Computed values

crystal  space group  system  theory  V/N [A^3/atom]  observed
FeTiBi2O6  No. 38  -  DFT-PBE  15.7  -
2H-SiC  -  -  PET-OMAD-S (machine-learned potential)  10.4  volume = 10.34 Å³/atom (diffraction)
Zr2HfO6  Immm  -  DFT-PBE  11.2  -
B2 TiNi  -  -  DFT-PBEsol  13.1  TiNi (P21/m): volume = 13.68 Å³/atom (diffraction)
RhLaGe3  No. 107  biaxially strained by -3% in the (110) plane  DFT-PBEsol  18.8  -
SnSi2  No. 8  -  r2SCAN+D3(BJ)  24.3  -
ReW3S8  No. 187  pressure: 4.5 GPa  rVV10  17.3  -
ordered W0.5Mo0.5  No. 65  biaxially strained by +4.5% in the (010) plane  DFT (LDA)  16.1  -